* InGa₃N₃As (Cm), +3% equibiaxial strain in (010): BEEF-vdW cell volume per atom 16.1 Å³/atom
* Ti-Ta-Mo-Ru compound TiTaMoRu (P4mm): SevenNet-l3i5 (machine-learned potential) GH 55.61 GPa, E_VRH 154.5 GPa, elastic stiffness constant C11 286.9 GPa, elastic stiffness constant C12 196.9 GPa, elastic stiffness constant C13 200.8 GPa, elastic stiffness constant C33 313.0 GPa
* InGa₃NP₂As (Pmm2), +1.5% equibiaxial strain in (001): PBEsol E_strain 3.393 meV atom⁻¹, mean biaxial stress (tension positive) 1.839 GPa
* Y-Rh-Ga compound Y₂RhGa₃ (Cm): PBEsol lowest optical-branch frequency at the BZ center (negative for an imaginary mode) 86.85 cm^-1, λep 0.555, electron MFP at 300 K 3.849 nm
* ScHfN (scandium hafnium nitride) (P6̄m2): HSE06 (remark: without LO-TO splitting) highest optical phonon frequency at Γ 555 cm^-1
* Mo-Pt compound MoPt (P6̄m2): r²SCAN theoretical density 15.86 g/cm^3, average distance from each atom to its closest neighbor 2.772 Å, lattice constant a 2.794 Å, c-axis length 4.509 Å, mean distance d_avg of the 12 nearest atoms from the Pt site 2.783 Å [observed: MoPt (phase not stated): density 15.7 g/cm³ (approximate)]
* half-Heusler ScRhTe: TPSSh calculated direct gap Eg,dir 1.009 eV
* Li₂GeO₃ (Cc): optB88-vdW cell volume per atom 11.0 Å³/atom [observed: Li2GeO3 (Cmc21): volume 10.66 Å³/atom (diffraction)]
* Nb-Zn-Pt compound Nb₃ZnPt₄ (I4/mmm): PET-OMat-S (machine-learned potential) GH 79.68 GPa, E_VRH 211.9 GPa, highest Γ-point phonon frequency of the simulation cell 229.4 cm^-1, enthalpy of mixing ΔH_mix from the P4/mmm end members NbPt and ZnPt 130.0 meV atom⁻¹, ν_VRH 0.329, speed of sound (longitudinal, polycrystalline) 4.663 km s⁻¹
* Sn2Ge3SiN8 (R3m): PBEsol GH 128.5 GPa, E_VRH 321.8 GPa, elastic stiffness constant C11 412.4 GPa, elastic stiffness constant C12 135.7 GPa, elastic stiffness constant C13 102.5 GPa
* Ti-Ru compound Ti₂Ru (P4/mmm): HSE06 N(E) within ~0.2 eV of EF 0.583 states/eV per atom
* Sr₂CdSe₃ (strontium cadmium selenide) (Immm): MACE-MPA-0 (machine-learned potential) formation energy per atom -1.51 eV atom⁻¹
* Ag-Pt compound Ag₅Pt (Pmmm): PBEsol (remark: without LO-TO splitting) highest optical phonon frequency at Γ 183 cm^-1
* Sc-Os-Au compound Sc₃Os₂Au (P4/mmm): r²SCAN cell volume per atom 17.3 Å³/atom
* ordered Sn₀.₇₅Si₀.₂₅O₂ (Immm): rigid-ion Morse (force field) cell volume per atom 11.1 Å³/atom
* Nb-Ti compound NbTi₂ (Fd3̄m): r²SCAN (remark: doubtful: two programs disagree under PBEsol) net magnetization 0.72 μB per atom
* MoAlB4 (P6/mmm), -1.6% uniaxial strain along [1-100]: PBEsol average Poisson strain 0.310 %
* ScBrCl₂ (P1): r²SCAN+D3(BJ) cell volume per atom 27.4 Å³/atom
* LiCl3 (R-3m): r²SCAN calculated direct gap Eg,dir 2.262 eV
* CrB4 (Pnnm): PBEsol N(E) within ~0.4 eV of EF 0.116 states/eV per atom
* Y2Pt2Ag (Immm), on the lattice of Y2Pt2Cu: r²SCAN+rVV10 (remark: doubtful: the average over energy may be far from the value at the Fermi level itself, and can even change the other way) N(E) within ~0.2 eV of EF 0.529 states/eV per atom
* MgZnO2 (Cmmm): revPBE0 calculated direct gap Eg,dir 4.552 eV [observed: MgZnO2 (alloy, P63mc): band gap 4.5 eV (film)]
* ordered Ga₀.₂Al₀.₈N (I4/m): G0W0+BSE RI at 589 nm (incl. excitons) 2.329
* ScGaAl₂N₄ (scandium gallium aluminum nitride) (Cmmm), P = 16 GPa: TASK calculated energy gap 3.06 eV